Computed values

## GaPtSi (space group R$\bar{3}$m)
r²SCAN results
shear modulus: 18.7 GPa
Young's modulus: 53.9 GPa

## CoFeLu$_2$C$_2$ (space group P4$_2$/mcm)
PBEsol results
shear modulus: 77 GPa
Young's modulus: 197 GPa

## MnBeO$_2$ (space group P3$_1$21)
r²SCAN+U results
shear modulus: 77 GPa
Young's modulus: 200 GPa

## ZnBeWMoN4 (space group P3m1)
r²SCAN results
shear modulus: 143 GPa
Young's modulus: 366 GPa

## WTeSe (space group Cm)
r²SCAN+rVV10 results
shear modulus: 28 GPa
Young's modulus: 69 GPa

## C$_6$H$_4$N$_6$Se$_2$ (space group P$\bar{1}$)
r²SCAN+D4 results
shear modulus: 10 GPa
Young's modulus: 24 GPa

## W$_4$TiSi$_3$ (space group I4/mcm)
r²SCAN results
shear modulus: 145 GPa
Young's modulus: 366 GPa

## V$_2$Bi$_2$O$_7$ (space group Cc)
r²SCAN+U results
shear modulus: 45 GPa
Young's modulus: 118 GPa

## AlFe$_4$Y$_2$Si$_3$ (space group Amm2)
r²SCAN results
shear modulus: 53 GPa
Young's modulus: 137 GPa

## TaNbC2 (space group R-3m)
r²SCAN results
shear modulus: 224 GPa
Young's modulus: 546 GPa

## Ti3W (space group P21/m)
r²SCAN results
shear modulus: 48 GPa
Young's modulus: 128 GPa

## BiTlSe$_2$ (space group R$\bar{3}$m)
r²SCAN+rVV10 results
shear modulus: 23 GPa
Young's modulus: 58 GPa

## V$_3$Mg$_2$S$_5$ (space group C2/c)
r²SCAN results
shear modulus: 60 GPa
Young's modulus: 147 GPa

## LiCdBi (space group F-43m)
r²SCAN+D4 results
shear modulus: 14 GPa
Young's modulus: 39 GPa

## Pd$_{13}$Mn$_2$CrZr$_2$ (space group P$\bar{6}$2m)
r²SCAN results
shear modulus: 55 GPa
Young's modulus: 149 GPa

## BaO (space group P63mc)
r²SCAN results
shear modulus: 9 GPa
Young's modulus: 26 GPa
expt.: BaO (Fm-3m): shear modulus 35.4 GPa

## Co$_3$Ge$_7$ (space group Im$\bar{3}$m)
r²SCAN results
shear modulus: 78 GPa
Young's modulus: 198 GPa

## cubic SiP$_2$O$_7$ (space group Pa$\bar{3}$)
r²SCAN results
shear modulus: 75 GPa
Young's modulus: 192 GPa

## V$_2$CrO$_6$ (space group P2$_1$)
r²SCAN+U results
shear modulus: 82 GPa
Young's modulus: 212 GPa

## NaSrCd$_2$GeBi (space group P2$_1$/m)
r²SCAN results
shear modulus: 19 GPa
Young's modulus: 48 GPa

## Al$_6$MoTi (space group Cmmm)
r²SCAN results
shear modulus: 110 GPa
Young's modulus: 259 GPa

## Ga$_2$Mn$_9$Ti$_6$Si (space group P$\bar{3}$m1)
r²SCAN results
shear modulus: 89 GPa
Young's modulus: 199 GPa

## hexagonal InMnO$_3$ (space group P6$_3$cm)
r²SCAN results
shear modulus: 70 GPa
Young's modulus: 186 GPa

## BeNa$_2$O$_2$ (space group C2/m)
r²SCAN results
shear modulus: 16 GPa
Young's modulus: 44 GPa

## Mo$_2$B$_2$O$_9$ (space group P2$_1$/c)
r²SCAN results
shear modulus: 32 GPa
Young's modulus: 75 GPa

## LiAlH4 (space group Pban)
r²SCAN results
shear modulus: 13 GPa
Young's modulus: 32 GPa

## V$_2$AlO$_4$ (space group I4$_1$md)
r²SCAN+U results
shear modulus: 95 GPa
Young's modulus: 247 GPa

## YGePo (space group P$\bar{3}$m1)
r²SCAN results
shear modulus: 10 GPa
Young's modulus: 27 GPa

## Mo$_2$TeS$_7$ (space group P1)
r²SCAN+rVV10 results
shear modulus: 16 GPa
Young's modulus: 39 GPa

## Al$_3$FeCu$_4$O$_8$ (space group P2/m)
r²SCAN+U results
shear modulus: 73 GPa
Young's modulus: 193 GPa

## Cr$_2$SiO$_4$ (space group Fddd)
r²SCAN+U results
shear modulus: 67 GPa
Young's modulus: 169 GPa

## PdCoS$_2$ (space group C2)
r²SCAN results
shear modulus: 22 GPa
Young's modulus: 60 GPa